Computed values

r2SCAN meta-GGA predicts that Mo5Ge3 [I4/mcm, no. 140] has a calculated density of 9.64 g/cm^3, a decomposition energy (negative if stable) of 47 meV/atom, an E_coh of 5.08 eV/atom and a DOS at the Fermi level of 0.53 per eV per atom. r2SCAN meta-GGA predicts that AlMoSi [Fdd2, no. 43] has an E_f of -0.39 eV/atom. r²SCAN+rVV10 predicts that TcNa2O3 [C2/m, no. 12] (non-spin-polarized) has a calculated band gap of 0.22 eV. r2SCAN meta-GGA gives ReAlSi [I4mm] (no spin) a K0 of 224 GPa. HSE06 hybrid DFT gives B5PS4 [P3m1] a calculated band gap of 1.85 eV. HSE06+D3 predicts that nitrosyl fluoride (NOF) [Pnma, no. 62] has a volume per atom of 17.6 Å3/atom. DFT (PBE) predicts that SmBaAgSe3 [Cmcm, no. 63] (remark: 4f levels left out) has a calculated min. direct gap of 1.55 eV. the learned potential PET-MAD, at its own relaxed structure and not DFT's predicts that Th2AsP2 [P4/nmm, no. 129] has a relaxed volume (MLIP only) of 24.12 Å3/atom, a MLIP formation energy of the MLIP-relaxed structure of -1.424 eV/atom and a ML-potential energy above competing phases at the potential's own optimised structure of 36 meV/atom. r2SCAN meta-GGA gives Ni3Mn2MgSi3 [Pnma, no. 62] (remark: the magnetic order is undecided) a magnetic moment of 0.72 μB per atom. r2SCAN meta-GGA gives ZnCd3Ba2 [P21/m, no. 11] a volume per atom of 30.3 Å3/atom. In experiments on TcCl4 (Pbca), the volume is 24.69 Å³/atom (diffraction). r²SCAN+rVV10 predicts that technetium tetrachloride (TcCl4) [Cmmm, no. 65] has a volume per atom of 23.7 Å3/atom. r²SCAN+U predicts that NiAgRb2F5 [P4/mmm, no. 123] has a magnetic moment of 0.00 μB per atom.